DFT results

According to v2-sregTM, a (0 0 1)-oriented surface of monoclinic AgInSn3 (C2/m) (t_film = 5.8 Å) has a WF of 4.24 eV. According to PBEsol, a (11-20)-oriented surface of rhombohedral Cd3ZnS3Te (R3m) (t_film = 12.4 Å) has an avg. NN distance rNN of 2.421 Å, an extent of the slab's atomic coordinates along the surface normal of 12.51 Å and a shortest interatomic distance d_min of 2.256 Å. At the HSE06 level, a zinc substitutional on gallium (site 3 of 3) in rhombohedral Ga3B2P5 (R3m) (1 in every 9 substituted) shows a calculated energy gap between occupied and unoccupied states of 0.000 eV. At the r²SCAN+D3(BJ) level, an antimony substitutional on selenium (site 3 of 7) in trigonal InGa7TeSe7 (P3m1) (1 in every 21 substituted) shows a substitution energy E_sub of 1.96 eV. At the HSE06 level, a chlorine substitutional on fluorine (site 1 of 3) in monoclinic NiBiF5 (C2/c) (1 in every 20 substituted) (remark: not the ground state) shows a substitution energy E_sub of 2.33 eV. At the PBEsol+D3(BJ) level, trigonal GeSiC (P-3m1) shows a density of states N(E) averaged over approximately EF ± 0.4 eV of 0.114 states/eV per atom. At the LDA level, the (10-10) surface of KAg2 (P63/mmc) (14.9 Å film) shows a density of states N(E) averaged over approximately EF ± 0.2 eV of 0.294 states/eV per atom. According to LDA, an aluminum substitutional on zinc in B2 ScZn (1 in every 16 substituted) has a density of states N(E) averaged over approximately EF ± 0.4 eV of 0.870 states/eV per atom. At the r²SCAN+rVV10 level, the (010) surface of BaYNO (Pca21) (8.4 Å film) shows an E_surf of 0.50 J/m^2. At the r2SCAN level, a chlorine substitutional on bromine (4-fold site) in orthorhombic Na2FeBr4 (Cmmm) (1 in every 16 substituted) shows a lattice parameter along the a axis of 8.573 Å, a lattice constant b of 11.47 Å, a unit cell dimension c of 3.983 Å, an average of the 4 shortest interatomic distances from the doping site of 2.682 Å and a ΔV/V (per-atom volumes) of -0.774 %. At the HSE06 level, a neutral Lu-on-Al antisite in LuAlSi (Cmcm) (36-atom cell, from the pure elements) (remark: doubtful: it includes the strain energy of another functional's geometry) shows a formation energy E_f of 1.05 eV. According to r2SCAN, a zinc substitutional on cadmium (site 2 of 4) in monoclinic MgCd4S2Se3 (Cm) (1 in every 12 substituted) has a substitution energy E_sub of -0.08 eV. At the PBEsol level, orthorhombic BaSrPt2Sn6 (Amm2) shows a B0 of 71 GPa. At the MS-PBEl level, tetragonal Au5AgGa2 (I4/mcm) shows a density of states N(E) averaged over approximately EF ± 0.4 eV of 0.251 states/eV per atom. At the PBEsol level, the (100) surface of LaPtGa2Al (Imm2) (4.3 Å film) shows an E_surf of 1.39 J/m^2. At the PBEsol level, a manganese substitutional on germanium in thortveitite-type In2Ge2O7 (C2/m) (1 in every 6 substituted) shows a substitution energy E_sub of 1.09 eV. At the vdW-DF-C09 level, a neutral yttrium monovacancy in triclinic YZrSe3 (P-1) (30-atom supercell) shows a density of states N(E) averaged over approximately EF ± 0.4 eV of 0.359 states/eV per atom. According to PET-OMat-S (machine-learned potential), a neutral aluminum monovacancy in cubic AlB3N4 (P-43m) (64-site supercell, all Δμ = 0 relative to the elemental phases) has a formation energy E_f of 6.65 eV. According to MACE-MPA-0 (machine-learned potential), a gadolinium substitutional on molybdenum (12-fold site) in tetragonal Mo3B2 (P4/mbm) (1 in every 18 substituted) has a substitution energy E_sub of 1.68 eV. At the PBEsol level, a thin (001)-oriented layer of Y5Ir2 (about 7 Å thick, with cobalt in place of the outermost iridium) shows a WF of 3.16 eV. According to MACE-MPA-0 (machine-learned potential), monoclinic La6As2SbBi3 (C2/m) has a ΔEf of -1.25 eV per atom. According to BEEF-vdW, a (1 0 1)-oriented surface of tetragonal Ti4RhPd (P4/mmm) (t_film = 11.6 Å) has a WF of 3.45 eV. At the HSE06 level, the (001) surface of TaCo2B4 (Immm) (18.5 Å film) (remark: doubtful: it includes the strain energy of another functional's geometry) shows an E_surf of 3.07 J/m^2. In experiments on bulk SrIrO3 (Pnma), the band gap is 0 eV (a metal, no gap). According to r2SCAN, a (1 0 0)-oriented surface of perovskite SrIrO3 (Pnma) (t_film = 8.4 Å) has a calculated energy gap of 0.00 eV.